First-principles data

| compound | space group | system | functional | result | experiment |
|---|---|---|---|---|---|
| InAs (indium monoarsenide) | Fm-3m, cubic | same cell size and shape as InSb | DFT (PBEsol) | density of states within about 0.2 eV of the Fermi energy 0.751 states/eV per atom; mean carrier speed at the Fermi energy 7.252 10⁵ m/s | - |
| ZrTiV4Si12 | P2 | - | DFT (PBEsol) | mean atomic volume 13.3 Å3/atom | - |
| YI3 (yttrium triiodide) | - | nanosheet | DFT (PBE) | mean in-plane stiffness (2D Young's modulus) 11.42 N/m | - |
| LiAg3Cl4 | C2/m | +1.5% biaxial strain in the (001) plane | HSE06@PBE | calculated E_gap 2.88 eV | - |
| RuIrSi4 | R-3m, rhombohedral | (0001) in-plane biaxial strain of +1%, no out-of-plane cell relaxation | DFT (PBE) | mean nearest-neighbour (NN) spacing 2.475 angstrom; minimum first-shell coordination distance d_min of Si 2.466 angstrom; maximum distance from Si to its first-shell neighbors 2.505 angstrom | - |
| MoSeTe | - | sheet, -0.75% biaxial strain in its plane | DFT (PBEsol) | total energy per atom referenced to zero strain 1.872 meV per atom; mean in-plane stress (σxx + σyy)/2 (negative in compression) -1.033 N/m | - |
| Ru3Al4 | Cm, monoclinic | - | WC | calculated E_gap 0.00 eV | - |
| GaAlN2 | P3m1, trigonal | -0.75% strain applied along the [0001] axis | DFT (PBE) | lattice parameter a 3.178 angstrom; c-axis lattice parameter 5.108 angstrom; theoretical density 4.636 g/cm3; mean nearest-neighbour (NN) spacing 1.919 angstrom; minimum first-shell coordination distance d_min of N 1.903 angstrom; maximum distance from N to its first-shell neighbors 1.978 angstrom | - |
| Pb3Hg2Te5 | C2/m, monoclinic | +1.2% biaxial strain parallel to (100) | DFT (PBEsol) | maximum distance from Pb to its first-shell neighbors 3.201 angstrom; out-of-plane strain normal to (100) -1.517 % | - |
| NbSi5C6 | P3m1, trigonal | - | PET-OMat-S (machine-learned potential) | ΔHf -0.11 eV atom⁻¹ | - |
| VCuO2 | P63/mmc | at 3 GPa | DFT (PBE) | lattice parameter a 2.931 angstrom; c-axis lattice parameter 11.81 angstrom; theoretical density 5.540 g/cm3; mean nearest-neighbour (NN) spacing 1.900 angstrom | - |
| Sr3Ca3Au2Hg2 | Amm2 | - | DFT (PBEsol) | ΔHf -0.57 eV atom⁻¹ | - |
| CdMnSSe | P3m1, trigonal | collinear AFM, moments changing sign from one (10-10) plane to the next | hybrid DFT (HSE06) | calculated E_gap 2.15 eV | - |
| monteponite (cadmium monoxide) | - | - | hybrid DFT (HSE06) | calculated E_gap 0.86 eV | band gap = 0.8 eV |
| RuRhAl2 | P2/m, monoclinic | - | DFT (r2SCAN) | mean atomic volume 13.2 Å3/atom | - |
| Sn3TeSe5 | P31m, trigonal | same cell size and shape as Pt3TeSe5 | rSCAN | density of states within about 0.2 eV of the Fermi energy 0.273 states/eV per atom | - |
| PbCd6HgSe8 | Pm, monoclinic | +0.5% biaxial strain parallel to (001) | DFT (PBEsol) | mean atomic volume 29.6 Å3/atom | - |
| InAg3Se2 | Pmmm, orthorhombic | - | DFT (LDA) | theoretical density 6.869 g/cm3; mean nearest-neighbour (NN) spacing 2.617 angstrom; lattice parameter a 3.688 angstrom; lattice constant b 5.261 angstrom; c-axis lattice parameter 7.431 angstrom; average distance from the Ag site to its first coordination shell 2.620 angstrom | - |
| WMoS4 | - | nanosheet, same cell size and shape as WMoSe4 | PBE0@PBE | calculated lowest direct bandgap 2.594 eV | - |
| WCr3O8 | Pm, monoclinic | -1.5% biaxial strain parallel to (001) | MACE-MPA-0 (machine-learned potential) | mean atomic volume 11.3 Å3/atom | - |
| HfZr2Ti2N5 | I4/mmm | - | SevenNet-0 (machine-learned potential) | mean atomic volume 11.2 Å3/atom | - |
| W2Si3C5 | R3m, rhombohedral | +1% strain applied along the [0001] axis | DFT (PBEsol) | density of states within about 0.2 eV of the Fermi energy 0.269 states/eV per atom; total energy per atom referenced to zero strain 1.623 meV per atom; σ (uniaxial, tension positive) 4.444 GPa | - |
| TiFeSn3 | Cmce | - | DFT (PBE) | ΔHf -0.03 eV atom⁻¹ | - |
| Si (elemental silicon) | - | pressure: 1.5 GPa | DFT (PBE) | mean atomic volume 20.1 Å3/atom | Si (Fd-3m) at ambient pressure: volume = 20.02 Å³/atom (diffraction) |